Ga2MnPd9 in P4/mmm, no. 123, neutral Mn-on-Pd antisite defect (Mn_Pd) (site 2 of 4), 48-site supercell
functional: PBEsol
remark: not the ground state
density of states within about 0.4 eV of the Fermi energy: 0.710 states/eV per atom
electron spin polarization in an energy window around EF: 11.21 %
cell spin magnetic moment: 20.48 μ_B
largest atomic spin magnetic moment: 3.812 μ_B

NSSc4 in C2/m, no. 12, substitutional Br on the S site (Br_S), sublattice concentration 1/6
functional: HISS
density of states within about 0.4 eV of the Fermi energy: 0.438 states/eV per atom

V8W5 in R-3m
functional: HSE06
density of states within about 0.4 eV of the Fermi energy: 0.499 states/eV per atom

RuPt12Pd3 in P4/mmm, neutral Pt vacancy (site 4 of 5), 32-atom cell
functional: r²SCAN
density of states within about 0.4 eV of the Fermi energy: 1.386 states/eV per atom

WIrRh2 in Amm2, Mo substituting for W (site 2 of 2), 1 in 8
functional: vdW-DF-cx
density of states within about 0.4 eV of the Fermi energy: 0.691 states/eV per atom

CoScSn4 in Fmmm, no. 69, substitutional Zn on the Co site (Zn_Co), sublattice concentration 1/4
functional: WC
density of states within about 0.4 eV of the Fermi energy: 0.590 states/eV per atom

Au2Sn2Sb in Cmc21
functional: OFR2
density of states within about 0.4 eV of the Fermi energy: 0.404 states/eV per atom

Al3CrGe2Hf3 in P31m, no. 157, neutral Al vacancy defect (Vac_Al), 27-site supercell
functional: PBEsol
density of states within about 0.4 eV of the Fermi energy: 0.585 states/eV per atom
electron spin polarization in an energy window around EF: -16.08 %
cell spin magnetic moment: 1.835 μ_B
largest atomic spin magnetic moment: 0.962 μ_B

NbC in P-6m2
functional: PBEsol
density of states within about 0.4 eV of the Fermi energy: 0.751 states/eV per atom
shear modulus (VRH average): 107.5 GPa
Hill-averaged Young's modulus: 286.7 GPa
C11: 481.9 GPa
C12: 177.1 GPa
C13: 143.5 GPa
experiment: NbC (Fm-3m): shear modulus = 198 GPa (room-temperature experiment of Brown et al. 1966), Young's modulus = 580 GPa

Sr2Au3Ga4Sb in C222, Al substituting for Ga (site 2 of 3), 1 in 12
functional: PBEsol
density of states within about 0.4 eV of the Fermi energy: 0.377 states/eV per atom

As3Ni4Y2Zn in P-4m2, no. 115, neutral As vacancy defect (Vac_As) (4-fold site), 30-site supercell
functional: r²SCAN
density of states within about 0.4 eV of the Fermi energy: 0.602 states/eV per atom

A15 V3Si in Pm-3n
functional: rSCAN
density of states within about 0.4 eV of the Fermi energy: 1.200 states/eV per atom

Mg14MnY in P-6m2, no. 187
functional: optB88-vdW
density of states within about 0.4 eV of the Fermi energy: 0.575 states/eV per atom
electron spin polarization in an energy window around EF: -18.92 %
largest atomic spin magnetic moment: 3.711 μ_B

NiRh5Ta2 in Pbam, no. 55, substitutional Fe on the Ni site (Fe_Ni), sublattice concentration 1/4
functional: HSE06
remark: doubtful: the cells may be in different spin or electronic states, so their differences needn't come from the stated change
density of states within about 0.4 eV of the Fermi energy: 0.302 states/eV per atom

CaCu6Si2 in P4/mmm, no. 123, neutral Si-on-Cu antisite defect (Si_Cu) (6-fold site), 36-site supercell
functional: LDA
density of states within about 0.4 eV of the Fermi energy: 0.297 states/eV per atom

Cr2V3 in I4/mmm, no. 139
functional: r2SCAN+rVV10
density of states within about 0.4 eV of the Fermi energy: 1.165 states/eV per atom

Ca2Rh in Fm-3m, Pb substituting for Rh, 1 in 16
functional: r2SCAN+SOC
density of states within about 0.4 eV of the Fermi energy: 0.538 states/eV per atom

AlMoNi6 in P4/mmm, no. 123
functional: PBEsol
density of states within about 0.4 eV of the Fermi energy: 0.794 states/eV per atom

CGaHf3 in Cmcm, no. 63, substitutional Mn on the Hf site (Mn_Hf) (14-fold site), with 16.7% manganese
functional: LDA
density of states within about 0.4 eV of the Fermi energy: 0.623 states/eV per atom
electron spin polarization in an energy window around EF: -13.23 %
cell spin magnetic moment: 1.881 μ_B
largest atomic spin magnetic moment: 2.090 μ_B

C3Ti3V in Cmcm, no. 63
functional: BEEF-vdW
density of states within about 0.4 eV of the Fermi energy: 0.467 states/eV per atom

C2Cr3 in Cmcm, no. 63
functional: LDA
density of states within about 0.4 eV of the Fermi energy: 0.776 states/eV per atom

Ba2HfNbO6 in I4/mmm, no. 139
functional: vdW-DF-C09
density of states within about 0.4 eV of the Fermi energy: 0.235 states/eV per atom

AuPd8 in C2/m, no. 12
functional: r²SCAN
density of states within about 0.4 eV of the Fermi energy: 1.645 states/eV per atom

MgY3Pd4 in P4/mmm
functional: r²SCAN
density of states within about 0.4 eV of the Fermi energy: 0.490 states/eV per atom

Al5Co2IrNi2 in P4mm, no. 99, neutral Co-on-Ir antisite defect (Co_Ir), 40-site supercell
functional: PBEsol
density of states within about 0.4 eV of the Fermi energy: 0.453 states/eV per atom
electron spin polarization in an energy window around EF: 9.32 %
cell spin magnetic moment: 4.305 μ_B
largest atomic spin magnetic moment: 0.536 μ_B

CaGePd in P21/c, no. 14
functional: HSE06
density of states within about 0.4 eV of the Fermi energy: 0.314 states/eV per atom

LaRh4Sn6 in I-42m, no. 121
functional: r2SCAN+SOC
density of states within about 0.4 eV of the Fermi energy: 0.404 states/eV per atom

Al5V4 in I4/mmm, no. 139, substitutional Mn on the vanadium site (Mn_V), sublattice concentration 1/12
functional: BEEF-vdW
density of states within about 0.4 eV of the Fermi energy: 0.786 states/eV per atom
electron spin polarization in an energy window around EF: 2.60 %
cell spin magnetic moment: 3.007 μ_B
largest atomic spin magnetic moment: 2.830 μ_B

L12 Ir3Sc
functional: r²SCAN
density of states within about 0.4 eV of the Fermi energy: 0.889 states/eV per atom

Ag5Ni3Pt in Imm2, no. 44
functional: HSE06
density of states within about 0.4 eV of the Fermi energy: 0.242 states/eV per atom
electron spin polarization in an energy window around EF: -11.06 %
largest atomic spin magnetic moment: 0.980 μ_B

Ag2AlCa5 in Fmmm, no. 69, substitutional Ge on the Al site (Ge_Al), sublattice concentration 1/4
functional: r²SCAN
density of states within about 0.4 eV of the Fermi energy: 0.630 states/eV per atom

O5Ru2 in C2/c, no. 15
functional: HSE06
density of states within about 0.4 eV of the Fermi energy: 0.408 states/eV per atom